DFT results

[DFT-LDA] InGaBi2 (P-4m2), Sn substituting for Ga, 12.5% Sn: unit cell dimension a = 4.775 Å, c lattice constant = 4.750 Å, average bond length at the dopant site (8 nearest neighbors) = 3.258 Å, lattice volume change on a per-atom basis = 1.124 %
[DFT (PBEsol)] rock-salt niobium carbide(001) surface (#225), 13.3 Å film: γ_surf = 1.65 J/m2; vs experimental value: NbC (Fm-3m): mean surface energy 2.35 J/m²
[MACE-MPA-0 (machine-learned potential)] IrPtGeSi (#31): average volume per atom = 15.6 Å^3/atom
[rev-vdW-DF2] MoTaTe4 (#187), molybdenum-site chromium (Cr_Mo), 1 in 4 (remark: doubtful: the cells may differ in a second way, such as a distortion that only some of them made, so their differences needn't come from the stated change): N(E) within ~0.4 eV of EF = 0.450 states/eV per atom
[DFT (PBE)] MgO, (110) film, about 10 Å thick, with Ni for the outermost Mg: N(E) within ~0.2 eV of EF = 0.248 states/eV per atom, spin polarization near the Fermi level = -94.91 %, largest on-site spin moment = 1.503 μ_B
[DFT (PBEsol)] ScGaN2(100) surface (#31), 6.7 Å film: E_vac − E_CBM = 2.20 eV
[DFT (PBEsol)] ThCr2Si2-type BaPd2As2 (#139), palladium-site cobalt (Co_Pd), 1 in 10: unit cell dimension a = 4.423 Å, c lattice constant = 10.46 Å, average bond length at the dopant site (4 nearest neighbors) = 2.365 Å, lattice volume change on a per-atom basis = -0.503 %
[DFT (PBEsol)] In (I4/mmm), (001) surface, 13.6 Å film: γ_surf = 0.47 J/m2; vs experimental value: In (I4/mmm): mean surface energy 0.674 J/m² (high temperature, near melting point)
[WC] face-centered cubic cobalt: average volume per atom = 10.5 Å^3/atom; vs experimental value: volume 11.13 Å³/atom (diffraction)
[DFT (PBEsol)] Si7Ge (#8): calculated largest energy gap near the Fermi level = 0.264 eV, calculated ε(lowest unoccupied) − ε(highest occupied) = 0.264 eV
[PET-OMat-S (machine-learned potential)] Al6As4SbP (#8): average volume per atom = 24.1 Å^3/atom
[HSE06@PBE] AlBN2(010) surface (#8), 4.1 Å film: calculated energy band gap = 2.59 eV
[hybrid DFT (HSE06)] O1-NiO2 (P-3m1), Co substituting for Ni, under -0.5% of biaxial strain in the (0001) plane, 1 in 9 (remark: doubtful: the step to a band edge, which was taken from another method's bands, may not hold here): calculated largest energy gap near the Fermi level = 2.191 eV, calculated ε(lowest unoccupied) − ε(highest occupied) = 2.191 eV
[DFT-LDA] 1T-tin diselenide, isolated sheet, 3 layers: E_vac − E_CBM = 5.48 eV; vs experimental value: SnSe2 (P-3m1): electron affinity 5.18 eV (n-type)
[DFT (PBE)] face-centered cubic aluminum(111) surface, 21.0 Å film: N(E) within ~0.2 eV of EF = 0.391 states/eV per atom
[DFT (PBE)] D022 Ni3Nb(100) surface, 7.3 Å film: γ_surf = 2.55 J/m2
[DFT (r2SCAN)] Sn3Si2Ge11 (#6): density ρ = 5.102 g/cm³, mean nearest-neighbor separation = 2.470 Å, unit cell dimension a = 7.113 Å, lattice constant b = 4.108 Å, c lattice constant = 13.49 Å, β angle of the conventional unit cell = 90.02 °
[DFT-LDA] TaMoS2Se2 (#187), under -3% of biaxial strain in the (0001) plane (on the ordered crystal's own axes) (remark: doubtful): N(E) within ~0.4 eV of EF = 0.439 states/eV per atom
[DFT-LDA] YInTe2Cl2 (#7), isolated sheet, 2 layers (remark: doubtful): ionization potential = 5.51 eV
[DFT (PBEsol)] PdNi5Al6 (#12): average volume per atom = 12.2 Å^3/atom
[DFT (PBEsol)] anticotunnite sodium sulfide(010) surface, 4.3 Å film: E_vac − E_CBM = 1.53 eV
[DFT-LDA] CoNiSi2 (Pmc21), Sn substituting for Si (next to 4 Co, 2 Ni and 2 Si), 1 in 16 (remark: doubtful: it includes the strain energy of another functional's geometry): substitutional energy = 1.72 eV
[LDA+U] In2MnFeO6 (#187), indium-site mercury (Hg_In), 1 in 6 (remark: not the ground state): N(E) within ~0.4 eV of EF = 0.117 states/eV per atom, spin polarization near the Fermi level = 92.26 %, net spin magnetisation per cell = 26 μ_B, largest on-site spin moment = 4.058 μ_B
[DFT (PBEsol)] Ga2SbAs (#115), neutral vacant antimony site (Va_Sb), 32-atom cell: mean outward displacement of first-shell atoms from the defect site = -0.348 Å, largest host-atom relaxation distance = 0.792 Å
[DFT (r2SCAN)] MnCoGe2 (P6/mmm): N(E) within ~0.4 eV of EF = 0.469 states/eV per atom, spin polarization near the Fermi level = -9.93 %, largest on-site spin moment = 2.159 μ_B
[MACE-MPA-0 (machine-learned potential)] silver (Ag) (#166), (11-20) surface plane, 5.7 Å film: γ_surf = 0.82 J/m2; vs experimental value: Ag (Fm-3m): mean surface energy 1.14 J/m² (crystal-vapour)
[DFT (r2SCAN)] Al5P3Sb2(100) surface (#119), 8.1 Å film: E_vac − E_CBM = 4.27 eV
[DFT (r2SCAN)] magnesium chloride (MgCl2) (#33): formation enthalpy = -2.05 eV per atom; vs experimental value: MgCl2 (R-3m): formation enthalpy -641.83 kJ/mol (298 K)
[DFT (PBEsol)] α-magnesium antimonide, neutral vacant magnesium site (Va_Mg) (6-fold site), 45-atom cell, Sb-rich: energy of formation = 1.29 eV
[WC] Tl3SbS4 (#217) (remark: doubtful): electron effective mass = 0.41 mₑ
[r2SCAN+D3(BJ)-ATM+SOC] tantalum diselenide (TaSe2) (#194), isolated sheet, 2 layers (remark: doubtful: it includes the strain energy of another functional's geometry): cleaving energy = 0.31 J/m2
[rSCAN] K2ClBr(10-10) surface (#166), 7.6 Å film: ionization potential = 5.27 eV